Computed values

With r²SCAN, we obtain for L10 iron platinum (at 10 GPa) a volume of 13.3 Å³ per atom. Measurements on FePt (P4/mmm) at ambient pressure find a volume of 13.80 Å³/atom (diffraction).
Calculations on InLaTe₃ in #156 with PBE+D3(BJ) yield a volume of 37.1 Å³ per atom.
Calculations on Ni5Ge3 in C2/c (-2% uniaxial strain along [001]) with PBEsol yield a volume of 11.9 Å³ per atom.
With PBEsol, we obtain for Zn₃Hg₃SeTe₅ in #156 a volume of 30.3 Å³ per atom.